Computed values

DFT (PBEsol) run on In1 O3 Sc1 (space group P6₃/mmc), on the lattice of InGaO3 finished: calculated min. direct gap = 3.012 eV
HSE06@PBE run on orthorhombic antimony selenide (space group Pnma), +3% biaxial strain in the (100) plane, other dimensions held finished: calculated min. direct gap = 1.481 eV [experimental value: unstrained Sb2Se3 (Pnma): smallest direct gap = 1.22 eV]
HSEsol run on Al1 Ga2 In1 N3 P1 (space group Pm), -1% biaxial strain in the (001) plane finished: calculated min. direct gap = 0.539 eV
HSE06@PBE run on ordered Cs₀.₅Rb₁.₅Se₃ (space group Cm), -4.5% biaxial strain in the (001) plane, other dimensions held finished: calculated min. direct gap = 1.399 eV
PBEsol+U run on O6 Sn1 Sr2 Ti1 (space group P4/mmm) finished: calculated min. direct gap = 2.750 eV
revPBE run on rutile hafnium oxide finished: calculated min. direct gap = 4.049 eV [experimental value: HfO2 (monoclinic, P21/c): smallest direct gap = 5.61 eV (powder, 300 K, diffuse reflectance)]
WC run on Ca1 Ga1 H1 Sn1 (space group P3m1) finished: calculated min. direct gap = 0.650 eV
DFT (PBEsol) run on ZrOS (zirconium oxysulfide) (space group P2₁3), +2.25% biaxial strain in the (001) plane, other dimensions held finished: calculated min. direct gap = 2.937 eV
GW (G0W0@PBEsol) run on Co1 Si1 V1 (space group F-43m), -3% biaxial strain in the (001) plane finished: calculated min. direct gap = 1.513 eV
HSE06 hybrid DFT run on zincblende zinc sulfide finished: calculated min. direct gap = 3.244 eV [experimental value: band gap = 3.8 eV (sphalerite, p-type)]
mBJ run on YNbO4 (space group P-4m2), at 12 GPa finished: calculated min. direct gap = 3.030 eV [experimental value: YNbO4 (monoclinic fergusonite, C2/c) at ambient pressure: band gap = 4.55 eV (powder, UV-vis diffuse reflectance)]
PBE+D3 run on InGaTe2 (space group R3m) (remark: doubtful: the gap is so narrow that the bands may be crossed or inverted) finished: calculated min. direct gap = 0.072 eV